DFT results

With DFT-PBE, we obtain for AuKNa2O2 in Pnnm a unit-cell edge length a of 5.544 Å, a unit-cell edge length b of 10.28 Å and a unit-cell parameter c of 3.974 Å. Experiment gives AuKNa2O2 (Pnnm) a = 5.472, b = 10.256, c = 4 Å (diffraction, on the paper's own axes).
With DFT-PBEsol, we obtain for Ni(Co) (next to 6 Co, 1 Ge and 6 Si) in Co4GeSi3 in R3 (12.5% Ni substitution) a unit-cell edge length a of 6.255 Å, a unit-cell parameter c of 7.731 Å, a mean distance between the dopant and its 13 nearest neighbours of 2.541 Å and a change in cell volume per atom of 0.517 %.
Calculations on In(Sn) (site 2 of 4) in CGe2Sn2 in Cm (12.5% In substitution) with DFT-r2SCAN yield a unit-cell edge length a of 12.99 Å, a unit-cell edge length b of 3.848 Å, a unit-cell parameter c of 9.887 Å, a mean distance between the dopant and its 2 nearest neighbours of 2.301 Å and a change in cell volume per atom of -0.584 %.
Calculations on Ga(Si) (site 2 of 2) in MgO6Si2Zn in R3 (12.5% Ga substitution) with DFT-PBE yield a unit-cell edge length a of 4.836 Å, a unit-cell parameter c of 13.85 Å, a mean distance between the dopant and its 6 nearest neighbours of 1.989 Å and a change in cell volume per atom of 1.661 %.
With DFT-r2SCAN, we obtain for Si5Sn2 in R3m a unit-cell edge length a of 4.077 Å and a unit-cell parameter c of 70.20 Å.
Calculations on Mn(Ti) in C3Ta2Ti in I4/mmm (1-in-5 replacement) with DFT-PBEsol yield a unit-cell edge length a of 3.107 Å, a unit-cell parameter c of 13.16 Å, a mean distance between the dopant and its 6 nearest neighbours of 2.159 Å and a change in cell volume per atom of -0.661 %.
Calculations on MoNbW in P3m1 with DFT-PBEsol yield a unit-cell edge length a of 4.488 Å and a unit-cell parameter c of 2.763 Å.
With DFT-PBE, we obtain for Te(Cl) in calcium hydride chloride (CaHCl) in P63/mmc (1-in-8 replacement) a unit-cell edge length a of 3.881 Å, a unit-cell parameter c of 8.356 Å, a mean distance between the dopant and its 12 nearest neighbours of 3.130 Å and a change in cell volume per atom of 4.046 %.
With DFT-PBE, we obtain for PdTe2 in Pa-3 a unit-cell edge length a of 6.686 Å, a density of 8.037 g/cm^3, an average nearest-neighbor distance ⟨dNN⟩ of 2.765 Å and an average distance from Te to its 4 nearest neighbors of 2.819 Å. As measured, PdTe2 (CdI2 type, P-3m1) has a density of 8.29 g/cm³ (polycrystal).
With DFT-PBE, we obtain for Nb(W) in MoO6W in P4cc (1-in-4 replacement) a unit-cell edge length a of 5.349 Å, a unit-cell parameter c of 8.184 Å, a mean distance between the dopant and its 5 nearest neighbours of 1.940 Å and a change in cell volume per atom of 3.162 %.
Calculations on elemental silver (Ag) in Cmcm with DFT-PBE yield a unit-cell edge length a of 2.935 Å, a unit-cell edge length b of 5.057 Å, a unit-cell parameter c of 4.812 Å, a density of 10.03 g/cm^3, an average nearest-neighbor distance ⟨dNN⟩ of 2.923 Å and an average distance from Ag to its 12 nearest neighbors of 2.934 Å. When Ag (cubic close-packed, Fm-3m) is measured, the density is 10.5 g/cm³.
With DFT-PBEsol, we obtain for N(O) in sodium niobium oxide (NaNbO3) in R3c (8.33% N substitution) a unit-cell edge length a of 5.517 Å, a unit-cell parameter c of 13.73 Å, a mean distance between the dopant and its 2 nearest neighbours of 2.009 Å and a change in cell volume per atom of 1.067 %.
Calculations on P(Ge) in C2GeSi3 in I-4m2 (1-in-5 replacement) with DFT-r2SCAN yield a unit-cell edge length a of 3.305 Å, a mean distance between the dopant and its 4 nearest neighbours of 2.234 Å and a change in cell volume per atom of -0.885 %.
With DFT-PBEsol, we obtain for Cd2S3SeZn2 in P3m1 a unit-cell edge length a of 3.978 Å and a unit-cell parameter c of 13.27 Å.
Calculations on hafnium titanate (HfTiO4) in P21/m with DFT-r2SCAN yield a unit-cell edge length a of 6.090 Å, a unit-cell edge length b of 3.593 Å and a unit-cell parameter c of 6.806 Å.
Calculations on MoTe4W in P21/m with PBE+D3(BJ) yield a unit-cell edge length a of 6.302 Å, a unit-cell edge length b of 3.482 Å and a unit-cell parameter c of 13.40 Å.
Calculations on KNi2Se2 in I4/mmm with DFT-r2SCAN yield a unit-cell edge length a of 3.913 Å and a unit-cell parameter c of 13.02 Å. Experiment gives it a = 3.893, c = 13.316 Å (ThCr2Si2-type tetragonal, 15 K, neutron powder diffraction).
With PBE+D3(BJ), we obtain for CdPbTe2 in R3m a unit-cell edge length a of 4.534 Å, a unit-cell parameter c of 24.98 Å, a density of 6.437 g/cm^3, an average nearest-neighbor distance ⟨dNN⟩ of 2.885 Å and a mean layer spacing of 8.327 Å.
With r²SCAN+D3(BJ), we obtain for WMoS4 in R3m a unit-cell edge length a of 3.171 Å and a unit-cell parameter c of 36.96 Å.
With DFT-PBEsol, we obtain for rock-salt indium(III) nitride in Fm-3m a unit-cell edge length a of 4.650 Å.
Calculations on W(Ta) (site 2 of 2) in AlO8ScTa2 in Imm2 (1-in-6 replacement) with DFT-PBEsol yield a unit-cell edge length a of 6.583 Å, a unit-cell edge length b of 6.592 Å, a unit-cell parameter c of 6.109 Å, a mean distance between the dopant and its 6 nearest neighbours of 1.981 Å and a change in cell volume per atom of -0.426 %.
Calculations on VTaC2 in R-3m with DFT-r2SCAN yield a unit-cell edge length a of 3.067 Å and a unit-cell parameter c of 14.84 Å.
With DFT-r2SCAN, we obtain for HfZr4 in P-6m2 a unit-cell edge length a of 3.236 Å and a unit-cell parameter c of 25.65 Å.
Calculations on YLuSi2O7 in C2 with DFT-PBE yield a unit-cell edge length a of 6.830 Å, a unit-cell edge length b of 8.928 Å, a unit-cell parameter c of 4.754 Å and a β (conventional cell) of 102.1 deg.
With rev-vdW-DF2, we obtain for Br(Se) (site 2 of 2) in Mo2SSe2Te in P3m1 (25% Br substitution) a unit-cell edge length a of 3.322 Å, a unit-cell parameter c of 13.32 Å, a mean distance between the dopant and its 3 nearest neighbours of 2.711 Å and a change in cell volume per atom of 1.370 %.
With DFT-PBEsol, we obtain for Cu(Mn) in manganese monosulfide (MnS) in R-3m (1-in-14 replacement) a unit-cell edge length a of 3.564 Å, a unit-cell parameter c of 8.618 Å, a mean distance between the dopant and its 6 nearest neighbours of 2.474 Å and a change in cell volume per atom of -1.438 %.
Calculations on CNNaO in R3m with DFT (LDA) yield a unit-cell edge length a of 3.471 Å and a unit-cell parameter c of 14.96 Å. When it is measured, a = 3.576, c = 15.1 Å.
With DFT-PBE, we obtain for HgMgSe2 in R3m a unit-cell edge length a of 4.351 Å, a unit-cell parameter c of 21.06 Å, a density of 5.523 g/cm^3, an average nearest-neighbor distance ⟨dNN⟩ of 2.631 Å and an average distance from Se to its 4 nearest neighbors of 2.656 Å.
With DFT (LDA), we obtain for O(N) in w-boron nitride in P63mc (1-in-18 replacement) a unit-cell edge length a of 2.532 Å, a unit-cell parameter c of 4.188 Å, a mean distance between the dopant and its 4 nearest neighbours of 1.652 Å and a change in cell volume per atom of 0.584 %.
With DFT-PBE, we obtain for Sn(Ge) in GeO4Si in Cmmm (1-in-4 replacement) a unit-cell edge length a of 6.176 Å, a unit-cell edge length b of 6.297 Å, a unit-cell parameter c of 2.844 Å, a mean distance between the dopant and its 6 nearest neighbours of 2.021 Å and a change in cell volume per atom of 3.977 %.
Calculations on C40 niobium disilicide in P6422 with DFT-PBE yield a unit-cell edge length a of 4.813 Å, a unit-cell parameter c of 6.612 Å, a density of 5.599 g/cm^3, an average nearest-neighbor distance ⟨dNN⟩ of 2.589 Å and a minimum distance between any two atoms of 2.573 Å. When NbSi2 (P6422) is measured, a = 4.797, c = 6.592 Å (diffraction) and the density is 5.7 g/cm³ (X-ray).
Calculations on HfZr2CN2 in Immm with DFT-PBE yield a unit-cell edge length a of 3.262 Å, a unit-cell edge length b of 4.611 Å and a unit-cell parameter c of 9.811 Å.